MgY$_2$F$_8$ (space group C2/m), (1 1 0) face, 11.0 Å thick layer by rVV10 -> EA 1.96 eV
Fr$_2$NaFeCl$_6$ (space group Fm$\bar{3}$m), (1 1 0) face, 11.0 Å thick layer by PBEsol -> EA 5.73 eV
CsVCl$_6$ (space group C2/m), (0 1 0) face, 10.3 Å thick layer by HSE06 -> EA 6.05 eV
Mg$_2$STe (space group I$\bar{4}$2d), (1 1 0) face, 8.6 Å thick layer by PBEsol -> EA 3.35 eV
Mo$_3$S$_5$Te (space group Cm), 2D sheet, 2-layer by r2SCAN+SOC (remark: doubtful) -> EA 3.70 eV
Al$_3$P$_2$Sb (space group Imm2), (0 1 0) face, 12.1 Å thick layer by PBEsol -> EA 4.49 eV
LaBiO$_4$ (space group C2/c), (0 0 1) face, 4.1 Å thick layer by LDA -> EA 4.94 eV
InAlSb$_2$ (space group P$\bar{4}$m2), (1 0 0) face, 15.7 Å thick layer by PBEsol -> EA 4.15 eV
Ca$_4$BiTe$_2$Br (space group I4/mmm), (1 0 0) face, 12.5 Å thick layer by r²SCAN -> EA 2.63 eV
LiTl2TiCl6 (space group R-3), (10-10) surface, 8.0 Å film by r²SCAN (remark: doubtful: the smearing may have much effect on the result) -> EA 4.54 eV
TaVO$_5$ (space group P4/n), (1 0 0) face, 6.8 Å thick layer by r²SCAN -> EA 5.07 eV
SrCrMn2F8 (space group Cmmm), (100) surface, 10.5 Å film by PBEsol (remark: not the ground state) -> EA 3.45 eV
ZrSe2 (space group P-6m2), sheet, 2 layers by HSE06+D3 -> EA 5.45 eV [experiment: ZrSe2 (P-3m1): electron affinity 5.02 eV ((001) face, photoemission threshold minus known band gap)]
RbHgBiBr$_6$ (space group P312), (11$\bar{2}$0) face, 3.7 Å thick layer by LDA -> EA 3.57 eV
AlPSiS (space group P3m1), 2D sheet, 2-layer by HLE16 (remark: doubtful) -> EA 5.96 eV
La$_2$ZnCrO$_6$ (space group R$\bar{3}$), (11$\bar{2}$0) face, 11.1 Å thick layer by HSEsol -> EA 4.34 eV